Calculated properties

| Crystal | Space group | Case | Theory | Remark | Result | observed |
|---|---|---|---|---|---|---|
| Pt2Si3 | No. 194 | ε_biax = +1.6% in the (0001) plane | DFT-PBEsol | - | density of electronic states g(E) within roughly 0.2 eV on either side of the Fermi level 0.316 states/eV per atom | - |
| KScRu2O6 | No. 121 | - | SevenNet-l3i5 (machine-learned potential) | - | heat of formation -1.53 eV atom⁻¹ | - |
| GeSiO4 | No. 113 | - | DFT-PBE | without LO-TO splitting | highest phonon wavenumber at q = 0 (without LO–TO splitting) 847 cm^-1 | - |
| InGa3As2Sb2 | No. 38 | - | DFT-PBE | - | V/N 28.3 Å^3/atom | - |
| Ag3Cu3Al2 | No. 166 | - | MACE-MPA-0 (machine-learned potential) | without LO-TO splitting | highest phonon wavenumber at q = 0 (without LO–TO splitting) 234 cm^-1 | - |
| Mg4Ir10CoNiB4 | No. 83 | - | DFT (LDA) | - | density of electronic states g(E) within roughly 0.4 eV on either side of the Fermi level 0.635 states/eV per atom; near-E_F spin polarization -12.31 %; maximum spin magnetic moment on a single atom 1.628 μ_B | - |
| 2H-BaMnO3 | No. 194 | collinear AFM, moments changing sign from one (0001) plane to the next | DFT-PBE | - | magnetization M 0.00 μB/atom | - |
| Hg2ZnTe3 | C2 | - | PBE+D3 | doubtful | hole effective mass (harmonic mean over directions) 0.513 m_0 | - |
| WMo | R-3m | - | DFT (LDA) | doubtful: the k-mesh, or the interpolation on it, may be too coarse | density of electronic states g(E) within roughly 0.2 eV on either side of the Fermi level 0.786 states/eV per atom; mean Fermi velocity ⟨v_F⟩ 6.807 10⁵ m/s | - |
| Fe2PtCo | No. 25 | - | EAM (force field) | - | lowest zone-centre optic mode frequency (negative when imaginary) 70.70 cm^-1 | - |
| Al3PAs2 | No. 156 | +1.5% [11-20]/[0001] shear strain | DFT-PBE | - | hole effective mass (harmonic mean over directions) 0.270 m_0; E(ε) − E(0) 0.588 meV atom⁻¹; shearing stress (τ) 0.558 GPa | - |
| ilmenite-type MnGeO3 | No. 148 | ε_biax = +0.8% in the (0001) plane | DFT-PBE | - | maximum spin magnetic moment on a single atom 4.765 μ_B | unstrained MnGeO3 (R-3): ordered moment 4.6 μB (for Mn, 4.2 K, time-of-flight neutron powder diffraction) |